First-principles data

Crystal, Symmetry, Case, Method, Result, measured
Ti4C3Bi, R-3m, -, r²SCAN, volume per atom 13 Å3/atom, -
Ti2AsTe2, R-3m, -, r²SCAN, net spin moment 0.0 μB/atom, -
HoPtGe, Pnma, -, r²SCAN, D_calc 12.57 g cm⁻³; decomposition energy (negative if stable) 6 meV per atom; DOS(EF) 0.38 per eV per atom, -
P₄O₈(20-1), "C2/c, #15", -, r2SCAN+rVV10, surface formation energy 0.2 J/m², -
Dy2Rh6B, Fm-3m, (111) surface, r²SCAN, workfunction 4.3 eV, -
Sr2CrSbO6, I4/m, -, r2SCAN+U, largest atom-resolved magnetic moment 2.43 μB; saturation magnetisation μ_0M_s 0.00 T; magnetic energy difference ΔE = E_other − EFM (lowest-energy other order) -3 meV per magnetic atom, "Sr2CrSbO6 (P-1): ordered moment = 2.368 μB (for Cr, 2 K, neutron powder diffraction)"
La₂MgRu₂(111), "C2/c, #15", -, r²SCAN, surface formation energy 0.9 J/m², -
ScZr₃N₄, "Pm-3m, #221", -, r²SCAN, ΔHf -2.0 eV/atom, -
Ho₅AsS₄(105), "Immm, #71", -, r²SCAN, surface formation energy 0.7 J/m², -
Zr₂TcAl(110), "Fm-3m, #225", -, r²SCAN, surface formation energy 1.8 J/m², -
Ag8Al3, C2/m, -, r²SCAN, rigidity modulus 25 GPa; modulus of elasticity in tension 69 GPa, -
α-BaCu₂Se₂, -, -, r2SCAN+rVV10, ΔHf -1.1 eV/atom, -
BiAsTeSe₂, "R3m, #160", -, rev-vdW-DF2, ΔHf -0.2 eV/atom, -
Ce2Ni2Rh4B, I4/mmm, -, r²SCAN, volume per atom 15 Å3/atom, -
Ir₁₆ZnSi₁₅, "Cm, #8", -, r²SCAN, D_calc 13.22 g cm⁻³; decomposition energy (negative if stable) 16 meV per atom; cohesive energy per atom 6.49 eV/atom; DOS(EF) 0.30 per eV per atom, -
BaHgSe₂, "Pmc2₁, #26", -, r²SCAN, volume per atom 32 Å3/atom, "volume = 30.76 Å³/atom (153 K, diffraction)"